Calculated properties

Calculations on K3NaCr2O8 in P-3m1 (+3% uniaxial strain along [0001], other dimensions held) with DFT (r2SCAN) (remark: doubtful) yield a m$_{e}$* of 5.40 m₀. With DFT (PBEsol), we obtain for rhombohedral potassium lutetium sulfide in #166 (at 2 GPa) a m$_{e}$* of 0.45 m₀. Calculations on trigonal Mo$_{4}$SeTe$_{7}$ in #156 (+0.5% biaxial strain in the (0001) plane) with DFT (r2SCAN) (remark: doubtful) yield a m$_{e}$* of 0.79 m₀. Calculations on orthorhombic N$_{3}$PSi in #38 with DFT (r2SCAN) yield a m$_{e}$* of 0.53 m₀. Calculations on HfSi3C4 in P3m1 (at 1.5 GPa) with mBJ yield a m$_{e}$* of 0.54 m₀. Calculations on orthorhombic MoSe$_{8}$W$_{3}$ in #25 (at 3 GPa) with GLLB-SC (remark: doubtful) yield a m$_{e}$* of 0.68 m₀. With DFT-LDA, we obtain for 8H-ZnS in P63mc (+2% biaxial strain in the (0001) plane) a m$_{e}$* of 0.16 m₀. Experimentally, unstrained ZnS (F-43m) has an electron mass of 0.2 m_e (infrared cyclotron resonance in pulsed fields). With RPBE, we obtain for orthorhombic CdSeTe$_{3}$Zn$_{3}$ in #25 a m$_{e}$* of 0.07 m₀. With DFT-LDA, we obtain for rhombohedral AlInP$_{2}$ in #160 (on the lattice of GaAlP2) a m$_{e}$* of 0.32 m₀. Calculations on tetragonal Al$_{2}$LaO$_{6}$Y in #121 (+3% biaxial strain in the (100) plane, other dimensions held) with r2SCAN+D3(BJ) yield a m$_{e}$* of 0.66 m₀. Calculations on monoclinic CdO$_{4}$Zn$_{3}$ in #8 with TASK yield a m$_{e}$* of 0.22 m₀. Calculations on NaNbO2S in P4/mmm with BLYP (remark: doubtful) yield a m$_{e}$* of 0.24 m₀. Calculations on monoclinic Mg$_{5}$PbS$_{3}$Se$_{3}$ in #8 with DFT (r2SCAN) yield a m$_{e}$* of 0.97 m₀. Calculations on monoclinic Ag$_{2}$AlGaO$_{4}$ in #12 (at 5 GPa) with PBE+D3(BJ) yield a m$_{e}$* of 0.27 m₀. Calculations on orthorhombic AlGaMgO$_{4}$ in #74 (+1.5% biaxial strain in the (001) plane) with AM05 yield a m$_{e}$* of 0.32 m₀. Calculations on tetragonal Ba$_{2}$S$_{3}$ in #109 (+3% uniaxial strain along [001]) with vdW-DF-cx yield a m$_{e}$* of 0.58 m₀. With DFT-LDA, we obtain for triclinic ReSSe in #2 (-1% biaxial strain in the (001) plane) (remark: doubtful) a m$_{e}$* of 1.24 m₀. With DFT (PBE), we obtain for monoclinic hafnium(IV) silicate in #5 a m$_{e}$* of 0.67 m₀. With r2SCAN+rVV10, we obtain for PbSnO2 in Cmc21 a m$_{e}$* of 0.29 m₀. Calculations on orthorhombic anhydrous magnesium chloride in #72 with DFT-LDA yield a m$_{e}$* of 0.63 m₀. With r2SCAN+rVV10, we obtain for monoclinic B$_{6}$NP$_{5}$ in #8 (+1.5% shear strain between [100] and [010]) (remark: doubtful) a m$_{e}$* of 0.38 m₀. Calculations on aluminium nitride (+1% biaxial strain in the (10-10) plane, other dimensions held) with MS2 yield a m$_{e}$* of 0.28 m₀. With revPBE+D3(BJ), we obtain for Cu2PbO2 in C2/c a m$_{e}$* of 0.43 m₀. Calculations on a sheet of P2Se3 (+1% uniaxial strain in its plane, at right angles to a shortest lattice vector) with DFT (PBEsol) yield a m$_{e}$* of 0.88 m₀.